{"formula": "orthorhombic V2TiReS8", "sg": "Amm2, orthorhombic", "xc": "rVV10", "density of electronic states g(E) within roughly 0.4 eV on either side of the Fermi level [states/eV per atom]": 0.546, "energy relative to the Pmm2 ordering with 57% unlike pairs [meV/atom]": 5.190}
{"formula": "LaRuGe2", "sg": "P21/m", "xc": "MACE-MPA-0 (machine-learned potential)", "remark": "without LO-TO splitting", "ω_max(Γ) [1/cm]": 255}
{"formula": "Cu2HgSiSe4", "sg": "I-42m", "xc": "MACE-MPA-0 (machine-learned potential)", "volume per atom [Å³/atom]": 23}
{"formula": "monoclinic ordered SnS1.5Se0.5", "sg": "Pm, monoclinic", "xc": "r2SCAN+D3(BJ)", "energy relative to the ordered P-1 structure [meV/atom]": 1.968}
{"formula": "trigonal Ga2Al2NP3", "sg": "P3m1, trigonal", "xc": "DFT (r2SCAN)", "Hill shear modulus [GPa]": 54.96, "Hill-averaged Young's modulus [GPa]": 139.8, "C11 [GPa]": 172.7, "C12 [GPa]": 70.85, "C13 [GPa]": 51.77}
{"formula": "orthorhombic Sr4Cd3Ga", "sg": "Pmm2, orthorhombic", "xc": "PET-MAD-S 1.6 (machine-learned potential)", "softest optical mode frequency at q = 0 (negative if unstable) [1/cm]": 36.04}
{"formula": "Sc4HfNi5", "sg": "P4/mmm", "xc": "DFT (PBEsol)", "density of electronic states g(E) within roughly 0.2 eV on either side of the Fermi level [states/eV per atom]": 0.747}
{"formula": "cubic IrSi2", "sg": "Fm-3m, cubic", "xc": "BEEF-vdW", "density of electronic states g(E) within roughly 0.2 eV on either side of the Fermi level [states/eV per atom]": 0.324, "average Fermi velocity [10⁵ m/s]": 8.306, "Hill shear modulus [GPa]": 18.70, "Hill-averaged Young's modulus [GPa]": 54.20, "C11 [GPa]": 190.1, "C12 [GPa]": 170.1}
{"formula": "monoclinic NpSi2", "sg": "C2/c, monoclinic", "xc": "N12", "net magnetization [μB/atom]": 0.0}
{"formula": "In5N2As3", "sg": "Imm2", "xc": "DFT (PBEsol)", "theoretical electronic band gap [eV]": 0.0}
{"formula": "rhombohedral BiSbTe3", "sg": "R3m, rhombohedral", "xc": "DFT (r2SCAN)", "heat of formation [eV atom⁻¹]": 0.0}
{"formula": "tetragonal Sc3RhCo2", "sg": "I4/mmm, tetragonal", "case": "at p = 4.5 GPa", "xc": "BEEF-vdW", "density of electronic states g(E) within roughly 0.4 eV on either side of the Fermi level [states/eV per atom]": 0.473, "DOS spin polarization near E_F [%]": 10.78, "maximum spin magnetic moment on a single atom [Bohr magnetons]": 0.555}
{"formula": "rhombohedral ZrMoCN", "sg": "R3m, rhombohedral", "xc": "PET-MAD-S 1.6 (machine-learned potential)", "bulk modulus B [GPa]": 265}
{"formula": "rhombohedral Pt3PdSe8", "sg": "R-3m, rhombohedral", "xc": "r2SCAN+D3(BJ)", "volume per atom [Å³/atom]": 22}
{"formula": "tetragonal YOBr", "sg": "P4/nmm, tetragonal", "xc": "r2SCAN+rVV10", "volume per atom [Å³/atom]": 20}
{"formula": "cubic LiNbIrGa", "sg": "F-43m, cubic", "xc": "DFT (r2SCAN)", "reciprocal of the direction-averaged inverse hole effective mass [m₀]": 0.268, "Hill shear modulus [GPa]": 88.85, "Hill-averaged Young's modulus [GPa]": 229.7, "C11 [GPa]": 252.2, "C12 [GPa]": 150.6}
{"formula": "Mg3Pt2Cd2", "sg": "R-3m", "xc": "DFT (PBEsol)", "remark": "without LO-TO splitting", "ω_max(Γ) [1/cm]": 312}
{"formula": "orthorhombic Na2PbI4", "sg": "Imma, orthorhombic", "xc": "PET-OMat-S (machine-learned potential)", "volume per atom [Å³/atom]": 40}
{"formula": "trigonal Cd3Hg3SSe5", "sg": "P3m1, trigonal", "xc": "DFT (PBEsol)", "bulk modulus B [GPa]": 53}
{"formula": "trigonal NiAgPd2Au2", "sg": "P3m1, trigonal", "xc": "SCAN+rVV10", "net magnetization [μB/atom]": 0.1}
{"formula": "orthorhombic MgIr2O6", "sg": "Cmmm, orthorhombic", "xc": "DFT (r2SCAN)", "mass density [g/cm³]": 8.679, "average nearest-neighbor distance [Å]": 1.944, "cell length a [Å]": 6.360, "lattice constant b [Å]": 6.468, "cell parameter along the c axis [Å]": 9.390}
{"formula": "NiGa2", "sg": "P4/mmm", "xc": "MACE-MPA-0 (machine-learned potential)", "bulk modulus B [GPa]": 95}
{"formula": "tetragonal SnO2", "sg": "I-42d, tetragonal", "xc": "DFT-LDA", "remark": "doubtful: it relaxed to a cell whose proportions differ from the given one's by over 8%", "volume per atom [Å³/atom]": 21, "experiment": "SnO2 (P42/mnm): volume 11.91 Å³/atom (diffraction)"}
{"formula": "monoclinic SnPTe3", "sg": "P21/m, monoclinic", "xc": "DFT (r2SCAN)", "heat of formation [eV atom⁻¹]": 0.0}
{"formula": "monoclinic Sn3TiTeSe7", "sg": "Cm, monoclinic", "xc": "PET-MAD-S 1.6 (machine-learned potential)", "remark": "doubtful: it includes the strain energy of another functional's geometry", "heat of formation [eV atom⁻¹]": -0.6}
{"formula": "tetragonal Gd2HfN2S2", "sg": "I4/mmm, tetragonal", "xc": "MACE-MPA-0 (machine-learned potential)", "heat of formation [eV atom⁻¹]": -1.9}
{"formula": "MnFe5CoNi", "sg": "Immm", "case": "-3% biaxial strain in the (001) plane", "xc": "DFT (r2SCAN)", "net magnetization [μB/atom]": 2.4}
{"formula": "rhombohedral Ba2LaTaO6", "sg": "R-3, rhombohedral", "xc": "MACE-MPA-0 (machine-learned potential)", "volume per atom [Å³/atom]": 17}
{"formula": "monoclinic Ba2Ir2Al7Cd", "sg": "P2/m, monoclinic", "xc": "DFT (r2SCAN)", "theoretical electronic band gap [eV]": 0.0}
{"formula": "HfPdNi2Si4", "sg": "Pm", "case": "-1.2% uniaxial strain along [001]", "xc": "DFT (r2SCAN)", "remark": "doubtful: it relaxed to a cell whose proportions differ from the given one's by over 8%", "volume per atom [Å³/atom]": 14}
{"formula": "IrCoAl2", "sg": "P4/mmm", "case": "+1% biaxial strain in the (001) plane", "xc": "DFT (r2SCAN)", "density of electronic states g(E) within roughly 0.2 eV on either side of the Fermi level [states/eV per atom]": 0.203, "average Fermi velocity [10⁵ m/s]": 6.615, "DOS spin polarization near E_F [%]": 33.22, "maximum spin magnetic moment on a single atom [Bohr magnetons]": 0.646, "strain energy E_s [meV/atom]": 3.051, "average in-plane normal stress (+ tensile, − compressive) [GPa]": 4.021}
{"formula": "orthorhombic Mg2AgF5", "sg": "Cmcm, orthorhombic", "case": "+1% isotropic strain within the (001) plane", "xc": "HISS+SOC", "theoretical electronic band gap [eV]": 5.3}